Computed values

Cu2Mg (space group Fd-3m, no. 227)
functional: EAM (force field)
volume per atom: 15 A^3/atom
experiment: volume 14.42 Å³/atom (diffraction)

V2Ni12P7 (space group P-6)
functional: DFT (PBE)
volume per atom: 11 A^3/atom

ordered TiSi0.75Ge0.25 (space group P2/m, no. 10), [100] axis strained uniaxially by -0.75%
functional: DFT (PBE)
volume per atom: 15 A^3/atom

body-centered cubic platinum
functional: GFN1-xTB (tight binding)
volume per atom: 17 A^3/atom
experiment: Pt (Fm-3m): volume 15.08 Å³/atom (diffraction)

ordered Na0.8Li0.2F (space group R-3m, no. 166), [0001] axis strained uniaxially by +0.5%
functional: SevenNet-l3i5 (machine-learned potential)
volume per atom: 12 A^3/atom

GeN4Si2 (space group Pm, no. 6), under 20 GPa
functional: SevenNet-0 (machine-learned potential)
volume per atom: 10 A^3/atom

ordered Sc0.5In0.5N (space group P4/mmm, no. 123), [001] axis strained uniaxially by +3%
functional: SevenNet-0 (machine-learned potential)
volume per atom: 12 A^3/atom

NdNi2Sb2 (space group P4/nmm, no. 129)
functional: DFT (PBE)
volume per atom: 20 A^3/atom

β-manganese monoboride
functional: MACE-MPA-0 (machine-learned potential)
volume per atom: 8 A^3/atom
experiment: volume 8.58 Å³/atom (diffraction)

HfSSe (space group P-6m2, no. 187)
functional: PBE+D3(BJ)
volume per atom: 23 A^3/atom

alpha-Sn (space group Fd-3m)
functional: DFT (PBE)
volume per atom: 37 A^3/atom
experiment: volume 34.19 Å³/atom (diffraction)

V9FeC6 (space group I4/m)
functional: DFT (PBE)
volume per atom: 9 A^3/atom